First-principles data

r²SCAN+D3(BJ) run on AlGa3In2As6 in #3, Sn_Ga center (site 1 of 2), substitution level 1/6 (remark: doubtful: it includes the strain energy of another functional's geometry) finished: substitution energy = 1.42 eV
r2SCAN run on monoclinic TaBiBa2O6, Li_Bi center, substitution level 1/4 finished: computed widest gap near the Fermi level = 2.002 eV, computed gap between filled and empty levels = 0.345 eV; vs experimental value: TaBiBa2O6 (R-3): band gap 3.2 eV (film, 40 nm, optical absorption)
PBEsol run on SnIn2SrO6, (11-20)-oriented film, thickness ≈ 11 Å, indices referred to the ordered cell, Se substituted for the outermost O finished: ionization energy = 6.26 eV
BEEF-vdW run on Zn8Ni4La in #12, Cu_Zn center (10-fold site), substitution level 1/16 finished: density of states within about 0.4 eV of the Fermi level = 0.573 states/eV per atom